Ni (Fm-3m) | r²SCAN+rVV10 | DOS within ~0.2 eV of EF: 1.261 states/eV per atom | mean carrier speed at the Fermi energy: 3.469 10⁵ m/s | spin polarisation near the Fermi level: -77.40 % | highest spin magnetic moment among all atomic sites: 0.737 μ_B | direction-averaged Drude plasma frequency: 7.787 eV | directionally averaged resistivity–mean free path product: 4.393 10⁻¹⁶ Ω m² [experimental value: ordered moment = 0.6 μB (for Ni, reduced to saturation at 0 K), plasma energy = 4.9 eV; Ni (Fm-3m): product of resistivity and mean free path = 18.3 10⁻¹⁶ Ω m² (film, 295 K, by Fuchs' model, Fuchs-Sondheimer fit of resistivity against thickness)]
TaWMo₆ (Pm, no. 6), +1% biaxial strain in the (001) plane, other dimensions held | PET-OMAD-S (machine-learned potential) | strain-induced change in total energy: 5.356 meV/atom | direction-averaged in-plane stress σip (positive for tension): 5.386 GPa
Si₃ZrO₈ (Cmmm, no. 65) | PW91 | theoretical direct gap Eg,dir: 1.698 eV
Co₂Ni₂GeSi₃ (Pm, no. 6), -4.5% biaxial strain in the (100) plane | MACE-MPA-0 (machine-learned potential) | atomic volume: 11.7 Å³ per atom
lead metastannate (PbSnO₃) (I4/m, no. 87), -2% biaxial strain in the (001) plane | PBEsol | theoretical Eg: 1.45 eV [experimental value: unstrained PbSnO3 (Fd-3m): band gap = 2.8 eV (powder, UV-vis diffuse reflectance)]
HfZr₂O₆ (C2, no. 5) | PBE | effective mass of electrons: 0.63 m0
zinc blende cadmium telluride (F4̄3m, no. 216), +2% biaxial strain in the (111) plane, other dimensions held | B3LYP | theoretical direct gap Eg,dir: 1.450 eV [experimental value: unstrained CdTe (F-43m): band gap = 1.45 eV (bulk)]
NaLaTi2O6 (I-42m) | PBEsol | effective mass of electrons: 0.70 m0
Ga₃SbAs₂ (I4̄m2, no. 119) | LDA | atomic volume: 24.0 Å³ per atom
Cr₃MnSe₄ (P2/m, no. 10), +1.2% uniaxial strain along [100] | PET-OMat-S (machine-learned potential) | atomic volume: 19.4 Å³ per atom
ordered Ge₀.₅Si₀.₅O₂ (Cm, no. 8), Cm order with 25% unlike pairs | PBE | energy difference ΔE with respect to the Cm arrangement having 75% dissimilar-atom pairs: -0.421 meV/atom
ordered Rb₁.₅Li₀.₅O (Pn3̄m, no. 224) | r2SCAN | hole conductivity effective mass (directional harmonic mean): 3.245 m0